[vdW-DF-cx] NbPt2Te6 (space group #12): mean atomic volume = 26 Å^3/atom
[PET-MAD-S 1.6 (machine-learned potential)] Pt5InPb (space group #123): mean atomic volume = 18 Å^3/atom
[DFT (PBEsol)] TaCoAl2 (space group #69), uniaxial strain ε = -0.8% along [010]: net magnetization = 0.0 μB per atom
[PBE+D3(BJ)] Al2Ga6Te3Se3S2 (space group #6), pressurized to 4.5 GPa: mean atomic volume = 23 Å^3/atom
[DFT-LDA] Al2SeS (space group P-6m2), P-6m2 order with 0% unlike pairs (remark: doubtful: it includes the strain energy of another functional's geometry): relative energy vs. the P-6m2 ordering with 33% heteroatomic pairs = -0.117 meV atom⁻¹
[DFT (PBE)] SnSiC2 (space group #186): mean atomic volume = 13 Å^3/atom
[DFT-LDA] CdZnSeTe (space group #156), uniaxial strain ε = -0.8% along [11-20]: calculated bandgap = 0.5 eV
[DFT (PBEsol)] MoSi2-type Hf2Cu (space group I4/mmm), +2.4% uniaxial strain along [001]: D(E) averaged from about 0.2 eV below to about 0.2 eV above EF = 0.494 states/eV per atom, average Fermi velocity = 4.175 10⁵ m/s, E_strain = 3.302 meV atom⁻¹, longitudinal stress in uniaxial tension (+) or compression (−) = 2.570 GPa
[DFT (PBEsol)] Mg2WB6 (space group #191), (0001)-plane biaxial strain: +2%, cell clamped out of plane: average distance from each atom to its closest neighbor = 1.999 Å, shortest bond length from Mg to its first coordination sphere = 2.462 Å, longest Mg bond length in the first coordination shell = 2.581 Å
[SCAN] TaSiC2 (space group #156): E_f = 0.0 eV/atom
[SevenNet-l3i5 (machine-learned potential)] Mn3TlTe3 (space group P63/m): Hill shear modulus = 11.10 GPa, Hill-averaged Young's modulus = 29.69 GPa, elastic stiffness constant C11 = 43.23 GPa, elastic stiffness constant C12 = 30.83 GPa, elastic stiffness constant C13 = 12.79 GPa, elastic stiffness constant C33 = 75.41 GPa
[DFT-LDA] Hg2Sb2Te5 (space group P-3m1), P-3m1 order with 43% unlike pairs (remark: doubtful: it includes the strain energy of another functional's geometry): E_f = -0.1 eV/atom
[DFT (PBE)] cubic perovskite BaMoO3, pressurized to 6 GPa: mean atomic volume = 13 Å^3/atom
[DFT (PBEsol)] Si2C3 (space group #119): mean atomic volume = 9 Å^3/atom
[EAM (force field)] TaW6 (space group C2/m), -3.6% biaxial strain in the (001) plane, other dimensions held: E_strain = 95.63 meV atom⁻¹, average in-plane stress (tensile positive) = -28.52 GPa
[DFT (PBEsol)] Ge4SeS7, ultrathin sheet, constrained to the Sn4SeS7 lattice: hole effective mass (harmonic mean over directions) = 1.816 mₑ
[HSE06@PBE] Mg6S3Te2Se (space group #157): calculated minimum direct band gap = 2.734 eV
[DFT (PBE)] Na3F2Cl (space group C2/m) (remark: doubtful: it includes the strain energy of another functional's geometry): E_f = -2.4 eV/atom
[DFT (PBEsol)] MgPbS2 (space group #59): lowest zone-centre optic mode frequency (negative when imaginary) = -75.53 1/cm, relative permittivity εr (electronic contribution, averaged over directions) = 9.608, isotropically averaged refractive index n(λ → ∞) = 3.100
[r2SCAN meta-GGA] SbNbO4 (space group Pna21): lowest zone-centre optic mode frequency (negative when imaginary) = 44.72 1/cm, relative permittivity εr (electronic contribution, averaged over directions) = 5.619, isotropically averaged refractive index n(λ → ∞) = 2.370 [lab value: refractive index 2.4588 (stibiocolumbite, at 589 nm, greatest principal value, natural mineral, may contain Ta)]
[DFT (PBE)] PbSiC2 (space group #115) (remark: doubtful): relative permittivity εr (electronic contribution, averaged over directions) = 11.64
[r2SCAN meta-GGA] kyanite (Al2SiO5), +3% axial strain along [001] at fixed cross-section: average distance from each atom to its closest neighbor = 1.730 Å, shortest bond length from Si to its first coordination sphere = 1.629 Å, longest Si bond length in the first coordination shell = 1.658 Å
[DFT (PBEsol)] Mg4MnN4 (space group P-43m): calculated density = 3.155 g/cm³, average distance from each atom to its closest neighbor = 2.051 Å, lattice parameter along the a axis = 4.785 Å, mean distance between the manganese site and the 4 closest atoms = 2.009 Å
[DFT-LDA] LaYSc2O6 (space group #8): electron effective mass = 1.34 mₑ
[rev-vdW-DF2] TeMoO6 (space group #38): E_f = -1.3 eV/atom
[r2SCAN meta-GGA] sulvanite-type Cu3NbS4, uniaxial strain ε = -1% along [001]: mean atomic volume = 20 Å^3/atom [lab value: unstrained Cu3NbS4 (P-43m): volume 20.80 Å³/atom (294 K, diffraction)]
[GFN1-xTB (tight binding)] HfTi7N8 (space group #10) (remark: without LO-TO splitting): top zone-centre optical mode = 456 1/cm
[PBE+U] TlMn4Ni3O12 (space group Im-3): mean atomic volume = 10 Å^3/atom
[DFT (PBE)] TiGe (space group P63/mmc): mean atomic volume = 22 Å^3/atom
[DFT (PBEsol)] MgMn4S6 (space group #148), (0001)-plane biaxial strain: -3.6%, cell clamped out of plane: D(E) averaged from about 0.4 eV below to about 0.4 eV above EF = 0.600 states/eV per atom, spin polarization P close to the Fermi level = 0.30 %, maximum local spin moment = 2.612 Bohr magnetons, E_strain = 15.19 meV atom⁻¹, average in-plane stress (tensile positive) = -4.526 GPa
[rVV10] SnSO4 (space group #62), pressurized to 3 GPa: mean atomic volume = 13 Å^3/atom [lab value: SnSO4 (Pnma) at ambient pressure: volume 13.87 Å³/atom (diffraction)]
[GFN1-xTB (tight binding)] wurtzite GaN (space group P63mc), +3% biaxial strain in the (0001) plane: E_strain = 14.64 meV atom⁻¹, average in-plane stress (tensile positive) = 5.710 GPa